Simulation summary

[DFT (LDA)] HfSe6Zr2 (space group No. 162) (remark: doubtful: the gap is so narrow that the bands may be crossed or inverted): computed smallest direct gap = 0.969 eV
[PET-OMat-S (machine-learned potential)] AlGaInN4Sc (space group No. 6): volume = 13.1 Å³/atom
[DFT-PBE] CRuS (space group No. 31), (100) face, film thickness 7.1 Å: work function = 4.69 eV
[DFT-r2SCAN] Mo2Ta3W (space group No. 38), neutral tantalum vacancy (VTa) (next to 2 Mo, 4 Ta and 2 W), 36-atom host supercell: mean outward shift of the defect site's first shell of neighbours = -0.074 Å, largest shift of a host atom = 0.107 Å
[DFT-PBEsol] CNb2P MAX phase, (11-20) face, film thickness 6.5 Å: work function = 4.14 eV
[DFT-HSE06] Bi3SbTe6 (space group No. 6): computed band gap = 0.55 eV
[DFT-r2SCAN] Mg3SSe2 (space group No. 156), (11-20) face, film thickness 4.1 Å: ionization energy = 6.36 eV
[DFT-PBE] Al2N3Y (space group No. 164), substitutional zirconium impurity at the aluminum site (ZrAl), 1 out of 8: lattice constant a = 3.123 Å, lattice constant c = 7.700 Å, mean distance from the doped site to its 6 nearest neighbours = 2.212 Å, change in volume per atom = 3.094 %
[HSEsol] MgO3Zn2 (space group No. 156), substitutional iron impurity at the zinc site (FeZn) (site 2 of 4), 1 out of 12 (remark: doubtful: the moment doesn't fit the electron count, so bands are partly filled on this k-mesh): computed widest gap near the Fermi level = 2.457 eV, computed gap between filled and empty levels = 0.000 eV, net spin moment of the cell = 4.222 μB, largest spin moment on one atom = 3.738 μB; vs experimental value: MgO3Zn2 (alloy, P63mc): band gap 3.99 eV (film, optical transmission)
[SevenNet-l3i5 (machine-learned potential)] AlAs5Ga2In2 (space group No. 8): shear modulus (Hill average) = 26.88 GPa, Young's modulus (Hill average) = 69.46 GPa, Poisson's ratio (Hill average) = 0.292, Vickers hardness (empirical estimate) = 4.059 GPa, longitudinal speed of sound in a polycrystal = 4.313 km/s, transverse speed of sound in a polycrystal = 2.338 km/s
[DFT-PBE] CoSiV (space group No. 119), neutral antisite vanadium on the cobalt sublattice, -1% biaxial strain in the (001) plane of the ordered structure, 24-atom supercell (remark: doubtful: the moment doesn't fit the electron count, so bands are partly filled on this k-mesh): net spin moment of the cell = 3.535 μB, largest spin moment on one atom = 1.070 μB
[DFT-r2SCAN] Ni3Pt (space group No. 166), substitutional palladium impurity at the nickel site (PdNi) (site 1 of 3), 16.7% Pd-doped: density of states within about 0.4 eV of the Fermi level = 0.916 states/eV per atom, spin polarisation near the Fermi level = -64.21 %, net spin moment of the cell = 4.992 μB, largest spin moment on one atom = 1.047 μB
[Stillinger-Weber (force field)] CdHgS2 (space group Pca21): volume = 25.0 Å³/atom
[DFT-PBEsol] MoW7 (space group No. 115), neutral antisite tungsten on the molybdenum sublattice (WMo), 32-atom host supercell: density of states within about 0.4 eV of the Fermi level = 0.462 states/eV per atom
[DFT (LDA)] Ge2Si3Sn (space group No. 156), (11-20) face, H-terminated 6.0 Å slab: electron affinity = 3.39 eV
[DFT-HSE06] AlO3Sc (space group No. 161): computed band gap = 6.69 eV